Task: estimate the r²SCAN result for Ho3Ni2Si3 in Cmcm.
Answer: ΔHf -0.9 eV per atom

Task: estimate the r2SCAN+rVV10 result for CdAlSbS in Pca21.
Answer: ΔHf -0.5 eV per atom

Task: estimate the r2SCAN+rVV10 result for Sr2P4O12·6H2O in P-1, #2.
Answer: ΔHf -1.9 eV per atom
In the lab, Sr(H2PO4)2(H2O) (phase not stated) shows a formation enthalpy of -819.4 kcal/mol (298 K).

Task: estimate the r²SCAN result for Ba3AlS4Cl in Pnma, #62.
Answer: ΔHf -2.3 eV per atom

Q: What does r²SCAN give for Zr6FeSb2 in P-62m, #189?
A: The ΔHf is -0.5 eV per atom.

Q: What does r2SCAN+rVV10 give for CuScSe2 in C2/m, #12?
A: The ΔHf is -1.3 eV per atom.

Task: estimate the r2SCAN+rVV10 result for CuMg2V2O8 in P2_1/c, #14.
Answer: ΔHf -2.5 eV per atom

Q: What does r²SCAN give for rock salt LiCl in Fm-3m, #225?
A: The ΔHf is -2.1 eV per atom.
Experiment gives it a formation enthalpy of -97.7 kcal/mol, or -2.12 eV/atom (single crystal, 298 K).

Q: What does r²SCAN give for ZrMoN2 in Pnma, #62?
A: The ΔHf is -1.3 eV per atom.

Task: estimate the r²SCAN result for Cu3Ni4ZrO12 in Im-3.
Answer: ΔHf -1.3 eV per atom

Task: estimate the PBEsol result for La3RuIn in P6_3/mmc, #194.
Answer: ΔHf -0.4 eV per atom

Task: estimate the PBEsol result for CaCoNiSi2 in I-4m2, #119.
Answer: ΔHf -0.7 eV per atom

Task: estimate the HSE06 result for CaTa2O6 in Pbcn.
Answer: ΔHf -3.1 eV per atom

Task: estimate the r²SCAN result for zinc-blende ZnSe in F-43m.
Answer: ΔHf -0.9 eV per atom
Experimentally, it has a formation enthalpy of -164.5 kJ/mol (α, 298.15 K, vapour pressure).

Q: What does r²SCAN give for CaCoIn5 in P4/mmm?
A: The ΔHf is -0.2 eV per atom.

Q: What does HSE06 give for Hf2MoO6 in Pbcn, #60?
A: The ΔHf is -3.0 eV per atom.

Task: estimate the optB86b-vdW result for SeI3 in C2/m, #12.
Answer: ΔHf 0.0 eV per atom

Q: What does r2SCAN+U give for KV3O7 in C2/m?
A: The ΔHf is -2.5 eV per atom.

Task: estimate the r2SCAN+U+rVV10 result for alpha-MnMoO4.
Answer: ΔHf -2.0 eV per atom
Experimentally, it has a formation enthalpy of -1191.6 kJ/mol (monoclinic, 298 K).

Q: What does r²SCAN give for hemimorphite (Zn4Si2O7(OH)2·H2O)?
A: The ΔHf is -1.9 eV per atom.
In experiments on it, the formation enthalpy is -3865 kJ/mol for Zn4Si2H4O10 (298.15 K, melt solution calorimetry).

Q: What does r2SCAN+U+rVV10 give for Y2CuGe4O12 in P-1, #2?
A: The ΔHf is -2.4 eV per atom.

Q: What does r²SCAN give for Sr2Sb2O7 in Imma, #74?
A: The ΔHf is -2.3 eV per atom.

Task: estimate the r²SCAN result for rock salt ZrB in Fm-3m, #225.
Answer: ΔHf -0.4 eV per atom

Q: What does r²SCAN give for Zr5ZnSn3 in P6_3/mcm, #193?
A: The ΔHf is -0.6 eV per atom.